Crystal & Space group & System & expt. & Theory & Remark & Result \\
\hline
CaBaS$_{2}$ & P6$_{3}$/mmc & - & - & PBEsol & - & frequency of the lowest Γ-point optical mode (negative values denote imaginary frequencies) 61.06 cm-1; one-third of the trace of the high-frequency dielectric tensor 5.257; directionally averaged long-wavelength refractive index 2.293; extraordinary minus ordinary refractive index 0.105 \\
delafossite CuAlO2 & R-3m & -1% uniaxial strain along [0001] & unstrained CuAlO2 (rhombohedral delafossite, R-3m): highest zone-centre phonon 767.2 cm⁻¹ (Raman spectroscopy) & PBEsol & without LO-TO splitting & highest phonon wavenumber at q = 0 (without LO–TO splitting) 770 cm-1 \\
AlB$_{3}$P$_{2}$As$_{2}$ & P3m1 & (0001) in-plane biaxial strain of -2% & - & WC+SOC & - & calculated bandgap 0.00 eV \\
RuMn$_{2}$C$_{6}$P$_{6}$ & P$\bar{3}$1m & - & - & r2SCAN & not the ground state; without LO-TO splitting & highest phonon wavenumber at q = 0 (without LO–TO splitting) 1298 cm-1 \\
RaSnF6 & R-3 & - & - & PET-MAD-S 1.6 (machine-learned potential) & without LO-TO splitting & highest phonon wavenumber at q = 0 (without LO–TO splitting) 506 cm-1 \\
TaAu$_{3}$Se$_{4}$ & P$\bar{4}$3m & - & - & PET-MAD-S 1.6 (machine-learned potential) & - & longitudinal sound speed in the polycrystalline material 2.902 km s⁻¹; isotropic aggregate V$_{S}$ 1.528 km s⁻¹; Debye temperature (elastic) 169.5 K \\
orthorhombic copper germanium selenide & Imm2 & - & - & PBEsol & - & N(E) within ~0.4 eV of E$_{F}$ 0.200 states/eV per atom \\
Al$_{3}$CuNiZnY$_{3}$ & P$\bar{6}$ & - & - & optB86b-vdW & - & N(E) within ~0.2 eV of E$_{F}$ 0.748 states/eV per atom \\
CoAgSeS & Cm & - & - & LDA & doubtful: it includes the strain energy of another functional's geometry & energy relative to the composition-weighted average of AgCoS$_{2}$ and AgCoSe$_{2}$ in their R$\bar{3}$m forms -1.799 meV per atom \\
SnAgZr & I4mm & - & - & MACE-MPA-0 (machine-learned potential) & - & cell volume per atom 21.2 Å³/atom \\
SnGe4S2Se3 & R3m & - & - & PBEsol & - & a-axis length 3.907 Å; unit cell dimension c 49.34 Å; mass per unit volume 5.426 g/cm^3; avg. NN distance r$_{NN}$ 2.661 Å \\
SiSn & R$\bar{3}$m & - & - & HISS+SOC & - & calculated bandgap 1.07 eV \\